- zircon-type ScPO4: PET-OMAD-S (machine-learned potential) C44 96.37 GPa, ω_max(Γ) of the simulation cell 1053 cm⁻¹, VRH Poisson's ratio 0.275, longitudinal wave speed c_L in a polycrystal 8.531 km s⁻¹, polycrystalline transverse sound velocity 4.756 km s⁻¹, θ_D from the mean sound velocity 720.8 K
- CaF2-type PtAl2, (110) plane strained biaxially by +4.5%, remaining dimensions unchanged: r2SCAN meta-GGA electron-phonon resistivity at 300 K 8.6 μΩ·cm
- YZnSn (space group P63/mmc, hexagonal): DFT (PBEsol) calculated energy gap 0.00 eV
- Ag: DFT (PBEsol) mean atomic volume 16.6 Å^3/atom [expt.: volume 17.06 Å³/atom (diffraction)]
- RbLaO2 (space group R-3m, rhombohedral): DFT (PBEsol) lowest zone-centre optic mode frequency (negative when imaginary) 61.64 cm⁻¹, orientation-averaged phonon thermal conductivity at 300 K 4.488 W m⁻¹ K⁻¹, basal-plane (⊥ c) lattice thermal conductivity at T = 300 K 5.603 W m⁻¹ K⁻¹, phonon thermal conductivity along the c-axis at 300 K 2.256 W m⁻¹ K⁻¹, Tr(κ_L)/3 at 300 K with zero isotopic mass variance 4.508 W m⁻¹ K⁻¹
- Co2ZrSi2 (space group I4/mmm, tetragonal): PET-OMAD-S (machine-learned potential) bulk elastic modulus 182 GPa
- RbN3 (space group P4/mmm): DFT-LDA calculated energy gap 3.60 eV
- CuAu-type In0.5Ga0.5P, (001) plane strained biaxially by +2%, remaining dimensions unchanged: GFN1-xTB (tight binding) strain energy 9.008 meV atom⁻¹, average in-plane stress (σ_xx + σ_yy)/2 (tensile > 0) 2.867 GPa
- antifluorite Li2Se, pressure: 3 GPa: PW91 electron effective mass m* 0.37 mₑ
- MgO, uniaxial [001] strain of +1.6%, laterally clamped: LAK calculated energy gap 5.75 eV [expt.: unstrained MgO (Fm-3m): band gap 7.83 eV]
- HfTiSi (space group R3m, rhombohedral): r2SCAN+D3(BJ) DOS within ~0.2 eV of E_F 0.407 states/eV per atom, mean Fermi velocity ⟨v_F⟩ 2.642 10⁵ m/s
- SrHg (space group Pm-3m): PET-OMAD-S (machine-learned potential) C44 17.13 GPa, VRH Poisson's ratio 0.255, longitudinal wave speed c_L in a polycrystal 2.649 km s⁻¹, polycrystalline transverse sound velocity 1.518 km s⁻¹, θ_D from the mean sound velocity 161.7 K